How well do first-principles methods describe Ca4In2N (I41/amd)?

Lattice constant a
- calculated, DFT (PBEsol): 4.855 Å
- experiment: 4.911 Å (powder diffraction)

Lattice constant c
- calculated, DFT (PBEsol): 28.66 Å
- experiment: 29.077 Å (powder diffraction)